First-principles data

DFT-PBEsol gives ordered Cd0.5Hg0.25Mg0.25Te [#8] a hole conductivity effective mass (directional harmonic mean) of 0.139 m_e. PET-OMAD-S (machine-learned potential) gives 1T-PdSe2 [P-3m1] (remark: doubtful: it includes the strain energy of another functional's geometry) an E_f of -0.32 eV atom⁻¹. DFT-PBEsol gives ZrNbMn2 [#141] (spin polarisation off) a unit-cell parameter a of 6.169 Å, a c of 12.31 Å, a D_calc of 8.336 g cm⁻³ and an average distance from each atom to its closest neighbor of 2.620 Å. DFT-PBEsol predicts that Sc4O [Cmce] (+3.6% shear strain between [001] and [010]) has a N(E) within ~0.2 eV of EF of 1.572 states/eV per atom, a total energy per atom referenced to zero strain of 2.983 meV/atom and a shear stress τ of 1.457 GPa. PBEsol+DMFT predicts that Ti2CoAl5 [P4/mmm] (at 4.5 GPa) has a maximum PM-phase persistent d-shell moment of 0.452 μB, a largest instantaneous d-shell moment m_inst of 1.647 μB and an effective mass enhancement of 1.418. r²SCAN+D3(BJ) predicts that bismuth diselenide (BiSe2) [#12] (under biaxial strain of +1.5% in the (001) plane) has a computed direct band gap of 0.960 eV. DFT-PBEsol predicts that Ca3La6BC2Sn3 [C2/m] has an E_f of -0.41 eV atom⁻¹. DFT-HSE06 predicts that ordered In0.125Ga0.375Al0.5Sb [#160] has a D_calc of 4.885 g cm⁻³, an average distance from each atom to its closest neighbor of 2.673 Å, a unit-cell parameter a of 4.388 Å, a c of 85.99 Å and a mean distance between the antimony site and the 4 closest atoms of 2.688 Å. TM predicts that full-Heusler TiRu2Si (+1% uniaxial deformation along [110]) has a N(E) within ~0.2 eV of EF of 0.021 states/eV per atom, a total energy per atom referenced to zero strain of 1.382 meV/atom and a uniaxial stress (tension positive) of 3.625 GPa. PET-OMat-S+D3(BJ) (machine-learned potential) gives C14H12O8S4 [P-1] (+1.2% uniaxial strain along [100]) a volume of 11.2 Å³/atom. Experiment gives unstrained C14H12O8S4 (P-1) a volume of 11.43 Å³/atom (100 K, diffraction). PBEsol+DMFT predicts that Co3Cu3Sn2 [#47] (+1% uniaxial deformation along [010]) has a maximum PM-phase persistent d-shell moment of 0.821 μB, a largest instantaneous d-shell moment m_inst of 1.529 μB and an effective mass enhancement of 2.154. HSE12 predicts that ordered MgS0.2Se0.8 [#71] has a computed direct band gap of 2.975 eV and a hole conductivity effective mass (directional harmonic mean) of 0.553 m_e. DFT-r2SCAN gives LaY4ScO9 [#8] a mean distance between the scandium site and the 6 closest atoms of 2.220 Å. DFT-r2SCAN predicts that TaNbMo12 [R-3] (+1.5% biaxial strain in the (0001) plane) has a unit-cell parameter a of 12.03 Å, a c of 5.424 Å, a D_calc of 10.45 g cm⁻³, an average distance from each atom to its closest neighbor of 2.707 Å, a shortest Ta–X distance (X in the first shell) of 2.712 Å and a longest Ta–neighbour distance in the first coordination sphere of 2.796 Å. DFT-r2SCAN predicts that W2Ru5Ni [#38] has a N(E) within ~0.2 eV of EF of 0.638 states/eV per atom, a Hill shear modulus of 167.4 GPa, a Young's modulus (Voigt–Reuss–Hill average) of 428.4 GPa, a Poisson's ratio (Voigt–Reuss–Hill average) of 0.279, a longitudinal sound velocity vl (polycrystalline) of 6.219 km/s and a shear sound speed (polycrystalline) of 3.441 km/s. SevenNet-l3i5 (machine-learned potential) gives Sr2LiAuO4 [P4/mmm] (remark: without LO-TO splitting) a highest phonon wavenumber at q = 0 (without LO–TO splitting) of 571 cm^-1. PET-OMAD-S (machine-learned potential) gives Pb2Sn3HgTe6 [C2/m] a volume of 31.2 Å³/atom. DFT-PBEsol gives LiIr2CuO6 [#146] (at the lattice parameters of LiIr2AgO6) an average distance from each atom to its closest neighbor of 1.950 Å and a mean distance between the copper site and the 3 closest atoms of 1.932 Å. GLLB-SC predicts that calcium carbide (CaC2) [#139] (under biaxial strain of -2.4% in the (110) plane) (remark: doubtful) has an electron band mass of 0.45 m_e. DFT-PBEsol gives BaZnSb2 [#129] (under biaxial strain of +0.8% in the (001) plane) a volume of 29.1 Å³/atom. DFT-HSE06 gives In2ScB2N5 [#160] a computed band gap of 1.93 eV. DFT-r2SCAN predicts that LuZn4 [I4/mmm] has an elastic Debye temperature θD of 239.5 K. vdW-DF2 predicts that Mg2MnIBr5 [#8] (AFM, alternating (001) planes) has a max. atomic spin moment ms of 4.453 μB. DFT-r2SCAN predicts that Cd2NF [#141] has an E_f of -0.68 eV atom⁻¹.